| compound | symmetry | system | theory | result | experiment |
|---|---|---|---|---|---|
| Li8PtO6 | #148 | - | DFT-PBEsol | calculated smallest direct gap 2.184 eV | - |
| scheelite-type lead tungstate | #88 | - | DFT-PBEsol | energy of formation -1.95 eV/atom | formation enthalpy = -1121 kJ/mol (tetragonal) |
| cubic lithium sulfide | - | - | HSE06@PBE | calculated smallest direct gap 5.405 eV | - |
| gallium | #64 | under +1.8% shear between [010] and [001] | DFT-PBEsol | phonon-limited resistivity at 300 K 12.6 μΩ cm | unstrained Ga (Cmce): resistivity = 14.85 μΩ cm (295 K, ideal, residual resistivity subtracted) |
| AsAlNP | #25 | at the lattice parameters of GaAlNP | DFT (r2SCAN) | calculated band gap 0.00 eV | - |
| ordered Hf0.5Zr0.5N | #123 | at the lattice parameters of HfZrC2 | optB88-vdW | density of states within about 0.2 eV of the Fermi level 0.348 states/eV per atom; mean Fermi velocity 9.282 10⁵ m/s | - |
| Heusler LiAg2Sn | - | - | DFT-PBEsol | elastic constant C44 47.25 GPa; Poisson's ratio (Hill average) 0.371 | - |
| nickel bismuthide | #194 | at the lattice parameters of NiSb | DFT-PBEsol | net moment 0.00 μB/atom | - |
| zircon-type lutetium phosphate | #141 | under 12 GPa | HSE06@PBE | calculated band gap 8.55 eV | LuPO4 (I41/amd) at ambient pressure: optical gap = 8.6 eV (host exciton creation energy) |
| wurtzite aluminum nitride | #186 | (0001) biaxial strain, ε∥ = +2%, ε⊥ = 0 | GW (G0W0 from PBE) | calculated band gap 5.31 eV | unstrained AlN (wurtzite, P63mc): band gap = 6.2 eV (298 K) |
| zinc-blende aluminum arsenide | #216 | +1% uniaxial deformation along [001] | GFN1-xTB (tight binding) | energy relative to the unstrained cell 0.310 meV/atom; uniaxial stress, positive in tension 0.486 GPa | - |
| cesium auride | #221 | (110) biaxial strain, ε∥ = +2.4%, ε⊥ = 0 | DFT-PBEsol | calculated band gap 0.83 eV | unstrained CsAu (Pm-3m): optical gap = 2.6 eV (optical absorption) |
| wurtzite cadmium sulfide | #186 | under 6 GPa | PET-OMat-S (machine-learned potential) | volume 23.9 Å³/atom | CdS (P63mc) at ambient pressure: volume = 25.12 Å³/atom (diffraction) |
| In3P2As | #119 | - | mBJ | hole mass (harmonic mean over directions) 0.204 m_e | - |
| sodium hexafluoroantimonate | #225 | -1.5% uniaxial deformation along [111] | TPSS | mean electron mass 0.97 m_e | - |
| RuRhAl2 | #123 | (1,1) superlattice | DFT-PBEsol | bulk modulus 216 GPa | - |
| Sc3TiRu4 | #229 | - | DFT-PBEsol | energy of formation -0.54 eV/atom | - |
| BePd2 | #139 | - | PET-OMAD-S (machine-learned potential) | bulk modulus 184 GPa | - |
| rubidium azide | #123 | - | PBEsol+D3(BJ) | calculated band gap 3.84 eV | - |
| half-Heusler yttrium platinum antimonide | - | - | DFT-PBEsol | calculated band gap 0.36 eV | band gap = 0.16 eV (high-temperature resistivity) |
| Y2C | R-3m | -3% biaxial strain in the (0001) plane, other dimensions held | DFT-PBEsol | mean distance to the nearest neighbour 2.410 Å; shortest distance from Y to its first shell of neighbours 2.410 Å; longest distance from Y to its first shell of neighbours 2.410 Å | - |
| L12 LaPd3 | Pm-3m | - | DFT-PBEsol | phonon-limited resistivity at 300 K 7.0 μΩ cm | - |
| TiMoC | #119 | - | DFT-PBEsol | elastic constant C33 274.9 GPa; elastic constant C44 93.88 GPa; Drude plasma energy (mean over directions) 3.150 eV; Drude plasma energy (in the basal plane) 3.232 eV; Drude plasma energy (along c) 2.978 eV; resistivity times mean free path, ρλ (mean over directions) 14.77 10⁻¹⁶ Ω m² | - |
| B2 TiRu | - | - | SevenNet-0 (machine-learned potential) | longitudinal speed of sound in a polycrystal 5.775 km/s; transverse speed of sound in a polycrystal 2.468 km/s; elastic Debye temperature 339.1 K | - |